First-principles data

We ran DFT-HSE06 on Ruddlesden–Popper Sr4Ti3O10 and found that its theoretical band gap E_g is 3.29 eV. Experimentally, Sr4Ti3O10 (I4/mmm) has a band gap of 3.39 eV (film, 49.3 nm, in the basal plane, ellipsometry and reflectivity). When MnFe6 [C2/m] (+1% uniaxial strain along [010]) is calculated with DFT-HSE06 (remark: not the ground state; doubtful: it relaxed to a cell whose proportions differ from the given one's by over 8%), the theoretical band gap E_g is 0.00 eV. We ran ωB97X on LuHI2 [P6_3/mmc] (+1.6% uniaxial deformation along [11-20]) and found that its theoretical band gap E_g is 8.08 eV. We ran DFT-r2SCAN on Ca2Au2Cu3 [C2/m] (ε = +2.4% along [001], all other strain components zero) and found that its theoretical band gap E_g is 0.00 eV. We ran AM05 on KNaSrCaI6 [R3] and found that its theoretical band gap E_g is 4.00 eV. When IF5 [Cmc2_1] (at p = 2 GPa) is calculated with CAM-B3LYP, the theoretical band gap E_g is 9.38 eV. We ran GW (G0W0@r2SCAN) on NaF5 [I4_1/amd] (at p = 10 GPa) and found that its theoretical band gap E_g is 2.11 eV. We ran evGW@r2SCAN on As4S5 [P2_1/m] and found that its theoretical band gap E_g is 3.44 eV.